Computed values

Q: What does DFT (r2SCAN) give for a neutral As vacancy in AuAsO4 in I-4 (48-atom cell)?
A: The net spin moment of the cell is 5 μB and the largest spin moment on one atom is 0.956 μB.

Q: What does DFT (r2SCAN) give for Bi substituting for Cd (site 2 of 3) in Cd2HgS3 in P1 (1 in 12)?
A: The substitution energy is 2.3 eV.

Q: What does DFT (PBEsol) give for Y₃Fe₄Ga₄ in I4̄3m?
A: The bulk modulus is 99 GPa.

Task: estimate the HSE06+D3(BJ) result for HfSbTe4 in C2/m.
Answer: density of states within about 0.2 eV of the Fermi level 0.343 states/eV per atom

Q: What does DFT (PBEsol) give for a (110)-oriented surface of ordered W₀.₅Mo₀.₅Al in P4mm (11.4 Å film)?
A: The surface energy is 2.1 J/m2.

Task: estimate the DFT (PBEsol) result for ordered In₀.₄Al₀.₆Sb in I4̄m2 (remark: without LO-TO splitting).
Answer: top optical phonon 320 cm-1

Task: estimate the r²SCAN+D3(BJ)-ATM result for substitutional P on the O site (PO) (site 2 of 3) in KLaTi₂O₆ in Imm2 (1 in 24).
Answer: computed widest gap near the Fermi level 1.100 eV and computed gap between filled and empty levels 1.100 eV

Task: estimate the DFT (r2SCAN) result for the (100) surface of Mg4Zr5 in I4/mmm (4.7 Å film).
Answer: mean distance to the nearest neighbour 2.982 Å, distance between the film's outermost nuclei 2.966 Å and shortest distance between two atoms 2.906 Å

Task: estimate the hybrid DFT (HSE06) result for a (010)-oriented surface of Sc₃NiCu₂ in Cmmm (13.4 Å film) (remark: doubtful: it includes the strain energy of another functional's geometry).
Answer: surface energy 1.4 J/m2

Task: estimate the DFT (PBEsol) result for a neutral native Ti interstitial (Tiᵢ) in Zr₂Ti₃Al in P6̄2c (36-atom cell, from the pure elements).
Answer: defect formation energy 1.9 eV

Q: What does DFT (r2SCAN) give for substitutional Cu on the Cd site (CuCd) (site 1 of 3) in ordered Mg₀.₁₂₅Cd₀.₈₇₅O in P3m1 (14.3% Cu)?
A: The lattice constant a is 7.113 Å, the lattice constant c is 5.474 Å, the mean distance from the doped site to its 4 nearest neighbours is 1.967 Å and the change in volume per atom is -4.101 %.

Q: What does hybrid DFT (HSE06) give for a neutral Te-on-Se antisite in KScSeTe in R3m (28-atom cell, from the pure elements) (remark: doubtful: it includes the strain energy of another functional's geometry)?
A: The defect formation energy is 0.8 eV.

Q: What does optPBE-vdW give for AuCu3-type UPb₃ in Pm3̄m (remark: not the ground state)?
A: The volume is 29 Å³/atom.
As measured, UPb3 (Pm-3m) has a volume of 27.36 Å³/atom (diffraction).

Q: What does r²SCAN+rVV10 give for a (101̄0)-oriented surface of ZrGe₂O₆ in P3̄1m (12.7 Å film)?
A: The ionization energy is 7.5 eV.

Task: estimate the DFT (r2SCAN) result for the (110) surface of Hf5VRu4 in P4/mmm (9.1 Å film) (remark: doubtful).
Answer: mean distance to the nearest neighbour 2.716 Å, distance between the film's outermost nuclei 6.951 Å and shortest distance between two atoms 2.654 Å

Q: What does DFT (r2SCAN) give for a neutral native Cu interstitial (Cuᵢ) in CuNiIrS₄ in Imma (28-atom cell, from the pure elements) (remark: doubtful: it includes the strain energy of another functional's geometry)?
A: The defect formation energy is 1.0 eV.

Task: estimate the DFT (r2SCAN) result for a (001)-oriented surface of FeCoNi in Pnma (14.9 Å film) (remark: doubtful: the cells may differ in a second way, such as a distortion that only some of them made, so their differences needn't come from the stated change).
Answer: spin polarisation near the Fermi level -58.31 % and largest spin moment on one atom 3.203 μB

Q: What does r²SCAN+D3(BJ) give for an ultrathin sheet of ZrW₂O₈ in P3̄m1 (1 layer)?
A: The electron affinity is 5.2 eV.

Q: What does DFT (PBEsol) give for substitutional Co on the Pt site (CoPt) (site 1 of 4) in Sc₂Pt₉Ni in P4/mmm (1 in 18)?
A: The density of states within about 0.4 eV of the Fermi level is 0.990 states/eV per atom, the spin polarisation near the Fermi level is -17.58 % and the largest spin moment on one atom is 1.903 μB.

Task: estimate the DFT (PBEsol) result for a neutral Zn-site vacancy (VZn) (next to 3 Se and 1 Te) in Cd₅Zn₃Se₂Te₆ in R3m (48-atom cell, from the pure elements).
Answer: defect formation energy 2.2 eV

Q: What does DFT (PBEsol) give for SrCa5Zn6 in Cmmm?
A: The volume is 24 Å³/atom.

Task: estimate the DFT (r2SCAN) result for substitutional Co on the Pd site (CoPd) in HfPdCu in P4/nmm (1 in 8).
Answer: substitution energy 1.4 eV

Task: estimate the DFT (PBEsol) result for a (100)-oriented surface of MnCo₄Ni₈ in C2/m (3.9 Å film).
Answer: surface energy 2.9 J/m2

Q: What does DFT (r2SCAN) give for a neutral Sn-site vacancy (VSn) (site 1 of 2) in ordered Sn₀.₂₅Si₀.₇₅ in P1 (32-atom cell, Sn-rich)?
A: The defect formation energy is 3.4 eV.